Calculated properties

When a neutral Br vacancy (15-fold site) in Sr7H12Br2 [P-6] (63-atom cell) is calculated with HSE06, the calculated widest DOS gap near the Fermi level EF is 2.583 eV, the calculated gap between the highest occupied and lowest unoccupied levels is 1.199 eV, the net spin magnetization integrated over the cell is 1 μ_B and the largest single-site spin moment (m_max) is 0.013 μ_B.

We ran PET-OMAD-S (machine-learned potential) on the (100) surface of CdCsAs [P4/nmm] (9.2 Å thick film) and found that its surface energy γ is 0.4 J/m².

When Hg2RbKCs2Te2 [P4_222] is calculated with HSE06, the crystal density is 5.040 g/cc, the average nearest-neighbor distance is 3.772 Å, the a-axis lattice constant is 8.823 Å, the lattice constant c is 8.860 Å, the average distance between Rb and its 8 nearest neighbours is 3.722 Å and the average distance between K and its 8 nearest neighbours is 3.828 Å.

We ran HSE06 on In4P2AsSb [Cm] and found that its calculated gap between the highest occupied and lowest unoccupied levels is 0.000 eV.

We ran r²SCAN+SOC on a neutral As interstitial in Ga6Al2N5As3 [P1] (32-atom cell) and found that its D(E) averaged from about 0.4 eV below to about 0.4 eV above EF is 0.082 states/eV per atom.

We ran GGA-PBEsol on a Be-for-Zn substitution (BeZn) in LiNbO3-type TiZnO3 (1-in-8 replacement) and found that its energy of substitution is -1.6 eV.

When an Al-for-Si substitution (AlSi) in GeSiC3 [R-3m] (1-in-8 replacement) is calculated with GGA-PBEsol, the D(E) averaged from about 0.4 eV below to about 0.4 eV above EF is 0.052 states/eV per atom.

We ran HSE06 on a neutral Zn monovacancy (VZn) (site 2 of 4) in ZnSe [R3m] (supercell size: 32 atoms) (remark: doubtful: the moment doesn't fit the electron count, so bands are partly filled on this k-mesh) and found that its calculated widest DOS gap near the Fermi level EF is 1.923 eV, its calculated gap between the highest occupied and lowest unoccupied levels is 0.000 eV, its net spin magnetization integrated over the cell is 0.750 μ_B and its largest single-site spin moment (m_max) is 0.242 μ_B. When undoped ZnSe (F-43m) is measured, the band gap is 2.67 eV (300 K, direct).

When the (010) surface of BiSO3F [P2_1/m] (10.6 Å thick film) is calculated with LDA, the conduction band minimum below the vacuum level is 3.7 eV.

When an Y-for-Ti substitution (YTi) (15-fold site) in Ti5Ge3 [P6_3/mcm] (1-in-20 replacement) is calculated with r²SCAN, the D(E) averaged from about 0.4 eV below to about 0.4 eV above EF is 0.671 states/eV per atom.

When the (11-20) surface of Al2Pd4TiHf [P-6m2] (4.2 Å thick film) is calculated with r²SCAN, the D(E) averaged from about 0.2 eV below to about 0.2 eV above EF is 0.886 states/eV per atom.

When the (10-10) surface of WB4 [P6_3/mmc] (5.1 Å thick film) is calculated with r²SCAN+SOC, the E_vac − EF is 4.5 eV.

When Ga3In [I4/mmm] is calculated with GGA-PBEsol, the V/N is 20 Å³ per atom.

When the (001) surface of PdScSi [Pnma] (14.9 Å thick film) is calculated with r²SCAN+SOC, the calculated energy band gap is 0.0 eV. Experimentally, bulk PdScSi (Pnma) has a band gap of 0 eV (a metal, no gap).

When the (100) surface of Mn4UP2 [P4_2/mnm] (3.5 Å thick film) is calculated with GGA-PBEsol (remark: doubtful), the surface energy γ is 2.7 J/m².

We ran GGA-PBEsol on the (010) surface of V2AlTiC4 [C2/m] (7.4 Å thick film) and found that its surface energy γ is 3.3 J/m².

We ran TM on the (101) surface of Al3Ni2Rh [P4/mmm] (13.8 Å thick film) and found that its E_vac − EF is 4.4 eV.

We ran HSE06 on a Ta-for-Zr substitution (TaZr) in Mo3Zr3N4 [R32] (1-in-12 replacement) and found that its energy of substitution is 1.0 eV.

When the (10-10) surface of RbAgF2 [R-3m] (7.1 Å film) is calculated with GGA-PBEsol, the average nearest-neighbor distance is 2.201 Å, the vertical distance between the film's topmost and bottommost nuclei is 6.138 Å and the smallest interatomic separation is 2.004 Å.

We ran r²SCAN on the (110) surface of Ru2VMg [P4/mmm] (4.2 Å thick film) and found that its surface energy γ is 2.3 J/m².

We ran GGA-PBEsol on Au6PdMg [I4/mmm] and found that its bulk elastic modulus is 158 GPa.

When the neutral Ir self-interstitial (Ir_i) in IrGe4 [C2/c] (supercell size: 30 atoms) is calculated with HSE06 (remark: doubtful: the cells may differ in a second way, such as a distortion that only some of them made, so their differences needn't come from the stated change), the D(E) averaged from about 0.4 eV below to about 0.4 eV above EF is 0.166 states/eV per atom.

When a Lu-for-Yb substitution (LuYb) in Cr2YbSi2 [I4/mmm] (1-in-5 replacement) is calculated with GGA-PBEsol, the lattice constant c is 10.78 Å.

When a neutral O vacancy in LiMnO2 [Fddd] (32-atom cell) is calculated with WC, the net spin magnetization integrated over the cell is 0.000 μ_B and the largest single-site spin moment (m_max) is 4.057 μ_B.